DFT results

compound, space group, case, functional, remark, result, experimental value
hexagonal In₂SeS, "P6̄m2, hexagonal", at 0.5 GPa, PBE+D3(BJ), -, volumetric change -1.738 %, -
hexagonal BP, "P6₃/mmc, hexagonal", +1% uniaxial strain along [1-100], GFN1-xTB (tight binding), -, V/N 15.8 Å3/atom, unstrained BP (F-43m): volume = 11.68 Å³/atom (diffraction)
tetragonal GeSi₅N₈, "I4̄, tetragonal", +1% biaxial strain in the (110) plane, SevenNet-l3i5+D3(BJ) (machine-learned potential), -, V/N 10.0 Å3/atom, -
monoclinic HfSi₅C₃Ge₃, "Pm, monoclinic", -, DFT-LDA, -, density of states within about 0.4 eV of the Fermi energy 0.306 states/eV per atom, -
monoclinic NiFe₃B₄, "Cm, monoclinic", +0.5% uniaxial strain along [100], DFT (PBE), -, a-axis lattice constant 5.794 Å; cell parameter along the b axis 5.960 Å; unit-cell parameter c 3.964 Å; ρ 7.017 g/cm3; mean NN distance 1.964 Å; min. Ni–1NN distance 2.113 Å, -
orthorhombic TaScH₂, "Pmmm, orthorhombic", +1.5% biaxial strain in the (001) plane, DFT (PBEsol), -, largest Ta–ligand distance in the first coordination shell 1.907 Å; out-of-plane strain normal to (001) -1.329 %, -
In2B2P3Sb, Cmm2, -, DFT (PBE), -, density of states within about 0.2 eV of the Fermi energy 0.318 states/eV per atom, -
cubic Ti₂CaBaO₆, "Fm3̄m, cubic", "+1.5% biaxial strain in the (111) plane, other dimensions held", r2SCAN meta-GGA, doubtful: the result may have an error that comes from the set-up or the analysis, hole conductivity effective mass (directional harmonic mean) 1.251 m_e, -
rhombohedral SnMnCl₆, "R3, rhombohedral", +3% biaxial strain in the (0001) plane, rev-vdW-DF2, -, electron effective mass 1.14 m_e, -
rhombohedral Mn₆NbO₁₂, "R3̄, rhombohedral", -, PBE+U, -, a-axis lattice constant 9.203 Å; unit-cell parameter c 8.404 Å, -
orthorhombic NbTa₅N₆, "Imm2, orthorhombic", +1.6% biaxial strain in the (001) plane, PET-OMat-S (machine-learned potential), -, strain energy 10.71 meV/atom; average of the two in-plane principal stresses (tension taken as positive) 9.073 GPa, -
hexagonal Sb, "P6₃/mmc, hexagonal", -, DFT (PBEsol), -, density of states within about 0.2 eV of the Fermi energy 0.664 states/eV per atom; Fermi velocity averaged over the Fermi surface 11.22 10⁵ m/s, -
hexagonal ReTiTe₄, "P6̄m2, hexagonal", -, rev-vdW-DF2, -, density of states within about 0.2 eV of the Fermi energy 0.716 states/eV per atom, -
trigonal Ga₃P₂Sb, "P3m1, trigonal", -, DFT (PBEsol), -, density of states within about 0.2 eV of the Fermi energy 0.036 states/eV per atom; VRH shear modulus G 40.89 GPa; E_VRH 102.5 GPa; elastic stiffness constant C11 127.8 GPa; elastic stiffness constant C12 43.01 GPa; elastic stiffness constant C13 33.91 GPa, -
monoclinic AlY₃Si₆N₈O₆, "Cm, monoclinic", -, DFT (PBEsol), -, hole conductivity effective mass (directional harmonic mean) 1.797 m_e, -
Sb₂S₃, -, "two-dimensional crystal, -1.6% uniaxial strain along a shortest lattice vector", DFT (PBE), -, calculated band-gap energy 0.70 eV, -
tetragonal Al₂FeCrGe₂, "P4̄m2, tetragonal", +2% biaxial strain in the (100) plane, DFT (PBEsol), -, unit-cell parameter c 5.862 Å; ρ 5.722 g/cm3; mean NN distance 2.510 Å; min. Al–1NN distance 2.558 Å; largest Al–ligand distance in the first coordination shell 2.761 Å; out-of-plane strain normal to (100) -1.571 %, -
trigonal Al₃PAsSb, "P3m1, trigonal", +2.25% shear strain between [0001] and [11-20], r2SCAN meta-GGA, -, mean NN distance 2.451 Å; min. Al–1NN distance 2.370 Å; largest Al–ligand distance in the first coordination shell 2.658 Å, -
monoclinic ZnCd₂MgO₄, "Cm, monoclinic", at 10 GPa, DFT (PBEsol), -, a-axis lattice constant 12.47 Å; cell parameter along the b axis 3.288 Å; unit-cell parameter c 5.641 Å; ρ 6.076 g/cm3; mean NN distance 1.973 Å; min. Zn–1NN distance 1.903 Å, -
trigonal Sn₄Si₄C₅Ge₃, "P3m1, trigonal", +1.2% biaxial strain in the (0001) plane, DFT-LDA, -, density of states within about 0.4 eV of the Fermi energy 0.156 states/eV per atom, -
Hf3ZrO8, Amm2, -, DFT (PBEsol), -, V/N 10.9 Å3/atom, -
orthorhombic TiHfSr₂O₆, "Amm2, orthorhombic", -1.5% biaxial strain in the (001) plane, GLLB-SC, doubtful, electron effective mass 2.40 m_e, -
trigonal Nb₄V₂C₃, "P3̄m1, trigonal", -, PET-OMat-S (machine-learned potential), -, formation energy per atom -0.46 eV atom⁻¹, -
monoclinic Ga₃ScO₆, "Cm, monoclinic", "+2.4% biaxial strain in the (001) plane, other dimensions held", DFT (PBEsol), -, calculated lowest direct bandgap 2.552 eV, -
ScAsSe₂Te, -, two-dimensional crystal, DFT (PBE), -, mean NN distance 2.751 Å; out-of-plane distance between the outermost atoms 6.566 Å; a-axis lattice constant 3.917 Å; ⟨d⟩ from the As site to its 6 NNs 2.771 Å, -
orthorhombic Ni₃GeSi, "Cmcm, orthorhombic", +4.5% shear strain between [001] and [100], DFT (PBEsol), -, mean NN distance 2.300 Å; min. Ni–1NN distance 2.281 Å; largest Ni–ligand distance in the first coordination shell 2.658 Å, -
trigonal AlGaAsSb, "P3m1, trigonal", -, r2SCAN meta-GGA, -, V/N 25.9 Å3/atom, -
rhombohedral In₅P₄Sb, "R3m, rhombohedral", -2% biaxial strain in the (0001) plane, DFT (PBEsol), -, a-axis lattice constant 4.157 Å; unit-cell parameter c 52.87 Å; ρ 5.162 g/cm3; mean NN distance 2.557 Å; min. P–1NN distance 2.522 Å; largest P–ligand distance in the first coordination shell 2.551 Å, -
tetragonal Al₄Ba, "I4/mmm, tetragonal", +3% biaxial strain in the (001) plane, DFT (PBEsol), -, V/N 23.9 Å3/atom, -
triclinic GeSiO₄, "P1, triclinic", P1 order with 50% unlike pairs, vdW-DF-C09, "doubtful: the cells may differ in a second way, such as a distortion that only some of them made, so their differences needn't come from the stated change", calculated band-gap energy 3.78 eV, -
tetragonal SnTiBa₂O₆, "P4/mmm, tetragonal", -, DFT (PBEsol), -, hole conductivity effective mass (directional harmonic mean) 1.043 m_e, -
orthorhombic GeTeO₄, "Cmmm, orthorhombic", -, PBE0@PBE, -, calculated lowest direct bandgap 3.260 eV, -